Calculated properties

[LDA] TiSnPtSe6 (space group P312), sheet, 1 layer (remark: doubtful: it includes the strain energy of another functional's geometry): formation energy = -0.49 eV/atom
[r2SCAN] LiLa2AuO2Te2 (space group P-4m2), neutral La-on-Au antisite, 32-atom cell: mean radial displacement of the defect's first coordination shell (positive outward) = 0.256 Å, largest atomic shift in the host crystal = 1.491 Å
[PBEsol] tetragonal ordered Ba0.5Sr0.5MgSi (space group P4mm), silicon-site phosphorus (P(Si)) (site 2 of 2), on 1 of 16 sublattice sites (remark: doubtful): D(E) averaged from about 0.4 eV below to about 0.4 eV above EF = 0.269 states/eV per atom
[HSE06] monoclinic Y8Sb3Te4 (space group C2/m), tellurium-site phosphorus (P(Te)) (site 3 of 3), on 1 of 8 sublattice sites: D(E) averaged from about 0.4 eV below to about 0.4 eV above EF = 0.365 states/eV per atom
[BEEF-vdW] orthorhombic PdPt3V2 (100) surface (space group Cmmm), film thickness 7.7 Å: D(E) averaged from about 0.2 eV below to about 0.2 eV above EF = 1.186 states/eV per atom
[AM05] monoclinic PtPd8CuFe (space group Cm): net spin moment = 0.46 μB/atom
[HSE06] monoclinic MnSn2Te4 (space group C2/m): net spin moment = 0.56 μB/atom
[PBEsol] cubic Sc4PN3 (space group Pm-3m): mean atomic volume = 13.0 Å^3/atom
[HSE06] orthorhombic ordered AgTe0.5S0.5 (100) surface (space group Cmc21), film thickness 6.7 Å: theoretical bandgap = 1.32 eV
[HSE06] monoclinic GaAl2In2Sc2N7 (space group Cm): theoretical bandgap = 3.07 eV
[r2SCAN+D3(BJ)] GeRhTe3 (space group R-3), sheet, 1 layer: formation energy = -0.21 eV/atom
[LDA] rock-salt lithium iodide (110) surface, film thickness 10.5 Å: theoretical bandgap = 3.46 eV; vs lab value: bulk LiI (Fm-3m): optical gap = 5.94 eV (lowest exciton peak)